First-principles data

monoclinic intermetallic Ta2Ru [#12], +1.2% uniaxial strain along [100] by r2SCAN => mean atomic volume 16.6 Å³/atom
HfTa2VC3 [R3m] by r2SCAN => mean atomic volume 12.2 Å³/atom
rhombohedral calcium gallium oxide Ca3Ga2O6 [#167] by r2SCAN => mean atomic volume 13.7 Å³/atom
SrCuSb [P4/nmm] by PBEsol+D3(BJ) => mean atomic volume 23.4 Å³/atom
orthorhombic intermetallic ZnSnBi2 [#59], -2% uniaxial strain along [001] by r2SCAN => mean atomic volume 27.4 Å³/atom
tetragonal lanthanum bismuth sulfide LaBiS [#129] by PET-OMat-S (machine-learned potential) => mean atomic volume 28.2 Å³/atom
tetragonal lead cadmium sulfide Pb6CdS7 [#139], -1% biaxial strain in the (001) plane by r2SCAN => mean atomic volume 25.6 Å³/atom
hexagonal palladium sulfide [#194], -1% biaxial strain in the (0001) plane by PBEsol => mean atomic volume 15.6 Å³/atom [measured: unstrained PdS (P42/m): volume 17.08 Å³/atom (diffraction)]
rhombohedral BC3Ga4V8 [#160], -0.8% biaxial strain in the (0001) plane by PET-MAD-S 1.6 (machine-learned potential) => mean atomic volume 11.8 Å³/atom
hexagonal diplatinum silicide [#194] by PBEsol => mean atomic volume 14.6 Å³/atom [measured: Pt2Si (I4/mmm): volume 15.49 Å³/atom (diffraction)]
orthorhombic bismuth oxysulfide [#58] by r2SCAN (remark: doubtful: the cell may not be fully relaxed) => mean atomic volume 17.8 Å³/atom
monoclinic GeSi5Ti3 [#5] by HSE12 => mean atomic volume 14.1 Å³/atom
tetragonal BrF4NO [#108], at 1 GPa by rev-vdW-DF2 => mean atomic volume 14.4 Å³/atom
LaCuF6 [R-3] by SevenNet-l3i5 (machine-learned potential) (remark: doubtful: it relaxed to a cell whose proportions differ from the given one's by over 8%) => mean atomic volume 17.8 Å³/atom
hexagonal intermetallic Nb2Cu [#194], at 20 GPa by mBEEF => mean atomic volume 14.3 Å³/atom
tetragonal intermetallic La2Pt3ZnSn4 [#115], +1.5% biaxial strain in the (001) plane by SevenNet-l3i5 (machine-learned potential) => mean atomic volume 23.5 Å³/atom
cubic thallium rhodium fluoride Tl2RhF6 [#225], -3% uniaxial strain along [110] by r2SCAN => mean atomic volume 17.1 Å³/atom
Y3Sc2SiTe5 [C2/m], +0.8% biaxial strain in the (010) plane by PBEsol => mean atomic volume 28.8 Å³/atom
tetragonal Cl5MoNa2O [#107] by PBEsol => mean atomic volume 25.2 Å³/atom
rhombohedral ordered Ga0.6Al0.4P0.6As0.4 [#160] by GFN1-xTB (tight binding) => mean atomic volume 22.3 Å³/atom
tetragonal manganese nickel germanide Mn2NiGe [#123] by PBEsol => mean atomic volume 11.7 Å³/atom
cubic barium niobium sulfide BaNbS3 [#221] by r2SCAN => mean atomic volume 23.2 Å³/atom
MgMnRu2 [R-3m], -1.5% biaxial strain in the (0001) plane by PBEsol => mean atomic volume 13.1 Å³/atom
tetragonal intermetallic ScCoGa5 [#123] by BEEF-vdW => mean atomic volume 16.4 Å³/atom